- PbPd3Se4 (space group Pmmm): MACE-MPA-0 (machine-learned potential) softest optical mode frequency at q = 0 (negative if unstable) -39.83 cm^-1
- high-temperature clinoenstatite (magnesium metasilicate) (space group C2/c), uniaxial strain ∥ [001]: +1%: PBE+D3 computed minimum direct band gap 4.581 eV [experiment: unstrained MgSiO3 (enstatite, Pbca): band gap 8.8 eV (300 K, normal-incidence specular reflectance)]
- SrCaHf2O6 (space group Pmm2), on the lattice of BaCaHf2O6: DFT-PBEsol computed electronic band gap 3.81 eV
- BiLi2NbSe6 (space group R-3): MACE-MPA-0 (machine-learned potential) softest optical mode frequency at q = 0 (negative if unstable) -73.25 cm^-1
- C2HfNb (space group P4/mmm): DFT-r2SCAN average volume per atom 11.9 Å³/atom
- Hg2SeTe (space group P-4m2), under +5.4% shear between [110] and [001]: DFT-PBEsol computed electronic band gap 0.00 eV
- CoHfNiY (space group Pmc2_1), +2.4% uniaxial deformation along [100], cell otherwise fixed: DFT-PBE mean distance to the closest neighbouring atom 2.631 Å, shortest Ni–neighbor distance in the first coordination shell 2.601 Å, longest Ni–neighbour distance in the first coordination sphere 2.841 Å
- HO2Y (space group Pnma): rSCAN electron effective mass 0.51 mₑ
- Al7Cu4Ga (space group R3m): MACE-MPA-0 (machine-learned potential) average volume per atom 16.2 Å³/atom
- TiHfSi (space group P63/mmc): DFT-PBEsol softest optical mode frequency at q = 0 (negative if unstable) 110.0 cm^-1
- β-quartz silicon(IV) oxide: DFT-r2SCAN average volume per atom 13.7 Å³/atom [experiment: volume 13.23 Å³/atom (diffraction)]
- InTaS2Se2 (space group Pm): PBE+D3(BJ) (remark: without LO-TO splitting) ω_max(Γ) 328 cm^-1
- InO3Sc (space group R32), (0001) in-plane biaxial strain of +2%: DFT-r2SCAN electron effective mass 0.36 mₑ
- Cd2SSe (space group P-4m2), -2% uniaxial strain along [100]: Stillinger-Weber (force field) E_strain 3.095 meV atom⁻¹, σ (uniaxial, tension positive) -1.892 GPa
- FeNi (space group C2/m), uniaxial strain ∥ [010]: -3%: MEAM (force field) average volume per atom 11.4 Å³/atom [experiment: unstrained FeNi (P4/mmm): volume 11.49 Å³/atom (diffraction)]
- BrFe2P (space group R-3m), at p = 9 GPa: DFT (LDA) average electron speed at the Fermi level 1.805 10⁵ m/s, maximum local spin moment 0.901 μB
- TaNbN2 (space group P3m1), +2% uniaxial strain along [11-20]: AM05 density of electronic states g(E) within roughly 0.4 eV on either side of the Fermi level 0.199 states/eV per atom
- Ga2SeTe (space group R3m): r2SCAN+rVV10 computed electronic band gap 0.63 eV [experiment: GaTe0.5Se0.5 (alloy, monoclinic, C2/m): band gap 1.8 eV (nanostructure, photoluminescence)]
- Pb3S2Se2Zn (space group Cm): HSE03 computed electronic band gap 1.35 eV
- diamond (carbon), (001) in-plane biaxial strain of -1.5%: DFT-PBE average volume per atom 5.6 Å³/atom [experiment: unstrained C (Fd-3m): volume 5.67 Å³/atom (diffraction)]
- C2NbTa (space group P4/mmm): DFT-PBE average volume per atom 11.2 Å³/atom
- Pt2Cu3 (space group P63/mmc): DFT-PBE mass per unit volume 11.87 g/cm^3, mean distance to the closest neighbouring atom 2.522 Å, a-axis length 3.843 Å, lattice parameter c 12.70 Å, average first-shell bond length around the Cu site 2.544 Å
- FeNiB2 (space group Pmn21), +1.5% uniaxial strain along [100], other dimensions held: DFT-PBE E_strain 2.118 meV atom⁻¹, σ (uniaxial, tension positive) 6.253 GPa
- BiNbO6Pb2 (space group Amm2): DFT-PBEsol formation energy from the elements -1.71 eV atom⁻¹